Simulation summary

With PBEsol, we obtain for Ta2TiN3 in Amm2 a density of electronic states g(E) within roughly 0.2 eV on either side of the Fermi level of 0.492 states/eV per atom, a G_VRH of 219.7 GPa, an E_VRH of 537.5 GPa, a direction-averaged Drude plasma frequency of 3.413 eV, an orientation-averaged ρλ product of 13.68 10⁻¹⁶ Ω m² and a Poisson's ratio νH in the Hill approximation of 0.223.
With r²SCAN, we obtain for WAl4 in I4/m a c-axis resistivity–mean free path product of 16.87 10⁻¹⁶ Ω m².
With r²SCAN, we obtain for Ba4PIBr4 in Cm an electron band mass of 0.55 m0.
Calculations on Fe2CoGe in P4/mmm with PET-OMat-S (machine-learned potential) yield a G_VRH of 50.76 GPa, an E_VRH of 136.9 GPa, a second-order elastic constant C11 of 167.4 GPa, a second-order elastic constant C12 of 145.9 GPa, a second-order elastic constant C13 of 124.5 GPa and a second-order elastic constant C33 of 238.8 GPa.
Calculations on ordered Sc0.5Al0.5N in C2/m with TM yield a computed electronic band gap of 0.80 eV.
Calculations on KRhO2 in R-3m with PBEsol yield an average volume per atom of 12.4 A^3/atom.
Calculations on In2MnZnF6 in Fm-3m (under biaxial strain of -2% in the (110) plane) with HSE06 (remark: without LO-TO splitting) yield an ω_max(Γ) of 480 cm-1.
With PBEsol, we obtain for Mg2Zn3S2Te3 in R3m an average volume per atom of 25.9 A^3/atom.
Calculations on Hf2N in Pnnm with HSE06 yield a density of electronic states g(E) within roughly 0.2 eV on either side of the Fermi level of 0.304 states/eV per atom.
With r²SCAN, we obtain for BeHg4Se5 in I-4 (under biaxial strain of -1% in the (001) plane) (remark: without LO-TO splitting) an ω_max(Γ) of 441 cm-1.
Calculations on InAl3As2Sb2 in R3m (under biaxial strain of -3% in the (0001) plane) with r²SCAN yield an E(ε) − E(0) of 21.36 meV atom⁻¹ and an average of the two in-plane principal stresses (tension taken as positive) of -4.320 GPa.
Calculations on BN in F-43m (-1.2% uniaxial deformation along [001]) with r²SCAN yield an average volume per atom of 5.9 A^3/atom. As measured, unstrained BN (F-43m) has a volume of 5.91 Å³/atom (diffraction).
Calculations on BaCdOSe in P6_3mc with PBEsol yield a lowest Γ-point phonon frequency excluding acoustic modes (imaginary reported as negative) of 41.51 cm-1, a direction-averaged optical dielectric constant of 5.664, a zero-frequency electronic refractive index (directional average) of 2.380 and a Δn (ne − no) of -0.275.
With PET-MAD-S 1.6 (machine-learned potential), we obtain for In2GaAlAs4 in I-42m an average volume per atom of 25.5 A^3/atom.
With PET-MAD-S 1.6 (machine-learned potential), we obtain for Ga2BNP2 in Cm a lowest Γ-point phonon frequency excluding acoustic modes (imaginary reported as negative) of 137.9 cm-1.
Calculations on KNaSnF6 in P312 with r²SCAN yield an average volume per atom of 17.3 A^3/atom. As measured, KNaSnF6 (Pna21) has a volume of 15.98 Å³/atom (diffraction).